DFT results

crystal	space group	system	theory	remark	result	experiment
CdZn2S2Se	P3m1	(11-20) surface, 7.9 Å film	PBE+D3(BJ)	-	calculated bandgap 1.91 eV	-
LuReNiAl	F-43m	(110) surface, 8.9 Å film	PBEsol	-	E_surf 1.39 J/m^2	-
Al2 As1 Ga2 P3	#6	-	SCAN	doubtful: it includes the strain energy of another functional's geometry	GaAlAs₂–GaAlP₂ mixing energy (Pmn21 endmembers as reference) -0.147 meV/atom	-
IrGe	-	(001) film, about 9 Å thick, with Pb for the outermost Ge	PBEsol	-	WF 4.29 eV	-
Al3 Cu1 Ir1 Ni1	#99	-	SevenNet-0 (machine-learned potential)	doubtful: it relaxed to a cell whose proportions differ from the given one's by over 8%	bulk modulus B0 148 GPa	-
B1 Be1 Ti1	#187	(112̄0)-oriented surface, film 4.9 angstroms in thickness	PBEsol	-	WF 4.35 eV	-
RuVO3	R3c	-	PBE	-	largest local magnetic moment (spin contribution) 0.964 μB	-
Bi2 Tl1	#191	germanium at the thallium position (Ge_Tl), 1/12 substitution	PBE	-	lattice parameter along the a axis 5.740 angstrom; c-axis length 3.388 angstrom; ⟨d⟩ from the doped site to its 14 NNs 3.700 angstrom; per-atom volume change ΔV/V0 -0.132 %	-
Co1 In2 Na3 O6	#12	-	HSE06	-	calculated Eg^dir 4.299 eV	-
MgZn3O4	P3m1	-	PBE	-	lattice parameter along the a axis 3.288 angstrom; c-axis length 10.50 angstrom	-
N4 Sc3 Ti1	#221	-	PBE	-	density 4.521 g/cc; average nearest-neighbor distance 2.221 angstrom; lattice parameter along the a axis 4.443 angstrom; average nearest-neighbor distance around Sc (CN = 6) 2.221 angstrom; average nearest-neighbor distance around Ti (CN = 6) 2.221 angstrom	-
tetragonal PdF₂	-	(100)-oriented surface, film 9.6 angstroms in thickness	PET-MAD-S 1.6 (machine-learned potential)	-	E_surf 0.73 J/m^2	-
PbGeTi2O6	I4mm	-	LDA	doubtful: it relaxed to a cell whose proportions differ from the given one's by over 8%	mean atomic volume 12.2 Å³ per atom	-
Lu2S3	R-3c	(0001) surface, 6.0 Å film	PBEsol	-	calculated bandgap 1.64 eV	bulk Lu2S3 (R-3c): band gap = 3.44 eV (295 K, optical absorption edge)
As1 Bi1 Ga1 In1	#160	-	PET-OMat-S (machine-learned potential)	-	Hill-averaged shear modulus GH 22.61 GPa; VRH Young's modulus 57.24 GPa; C11 76.23 GPa; C12 28.29 GPa; C13 18.57 GPa; C33 83.36 GPa	-
Hf1 N3 Ti1 Zr1	#44	neutral titanium-site vacancy (V_Ti), relative to the pure elements, supercell of 30 atoms	PBE	doubtful: it includes the strain energy of another functional's geometry	energy of formation 2.21 eV	-
CsY2CAs	P4mm	under +1% of biaxial strain in the (001) plane (on the ordered crystal's own axes)	PBE0	-	calculated widest DOS gap near the Fermi level EF 1.844 eV; calculated occupied-unoccupied gap 1.844 eV	-
Co1 Fe1	#187	-	PBEsol	doubtful	magnetic moment per atom 0.13 μB per atom	Co1 Fe1 (Pm-3m): saturation moment per atom = 2.4 μB (nearly complete atomic order)
As1 Ga1	-	-	r²SCAN	doubtful: it includes the strain energy of another functional's geometry	E_f -0.45 eV/atom	formation enthalpy = -0.373 eV/atom (cubic)
Fe1 Ni1	#129	(110)-oriented surface, film 3.5 angstroms in thickness	LDA	-	WF 4.59 eV	-
ordered In₀.₄Ga₀.₆As	#160	-	PBEsol	-	mean atomic volume 24.9 Å³ per atom	-
Al2 B6 Ru1	#166	neutral boron-on-aluminum antisite defect (B_Al), relative to the pure elements, supercell of 36 atoms	r²SCAN	-	energy of formation 0.22 eV	-
ZrTi2Si3O12	P1	-	PBEsol	doubtful	hole eff. mass (directional harmonic avg.) 3.106 m₀	-
wurtzite MgO	P63mc	(11-20) surface, 8.3 Å film	HSE06+D3(BJ)	-	calculated Eg^dir 4.575 eV	bulk MgO (Fm-3m): band gap = 7.7 eV (direct, optical)
ordered GaSe₀.₂₅S₀.₇₅	#156	neutral sulfur-site vacancy (V_S) (site 2 of 3), (0001) biaxial strain ε = -0.8%, 32-atom cell, relative to the pure elements	MACE-MPA-0 (machine-learned potential)	doubtful: it includes the strain energy of another functional's geometry	energy of formation 2.65 eV	-
Sb1 Te2 Tl1	#166	(112̄0)-oriented surface, film 11.2 angstroms in thickness	r²SCAN	-	E_vac − E_CBM 4.27 eV	-
WTe2	Pmn21	sheet, 1 layer	PBE+D3(BJ)	-	WF 4.34 eV	WTe2 (Pmn21): work function = 4.9 eV ((001) face, laser ARPES)
zincblende AlN	-	(110)-oriented surface, film 6.2 angstroms in thickness	PBEsol+D3(BJ)	doubtful: it includes the strain energy of another functional's geometry	E_surf 2.82 J/m^2	-
O4 Se1 Zn1	#13	(001)-oriented surface, film 7.2 angstroms in thickness	WC	doubtful: it includes the strain energy of another functional's geometry	E_surf 0.52 J/m^2	-
Ti3NbCN3	R3m	-	PET-OMat-S (machine-learned potential)	-	Hill-averaged shear modulus GH 152.5 GPa; VRH Young's modulus 384.8 GPa; C11 469.3 GPa; C12 162.9 GPa; C13 176.8 GPa; C33 446.8 GPa	-
Ir1 Mo1 O4	#14	-	PBEsol	doubtful	largest local magnetic moment (spin contribution) 0.878 μB	-
V1 Zn3	#221	chromium at the vanadium position (Cr_V), 1/8 substitution	PBEsol	-	density of states within about 0.4 eV of the Fermi energy 0.488 states/eV per atom; spin polarization around the Fermi energy 1.74 %; total magnetization of the cell 0.130 μB	-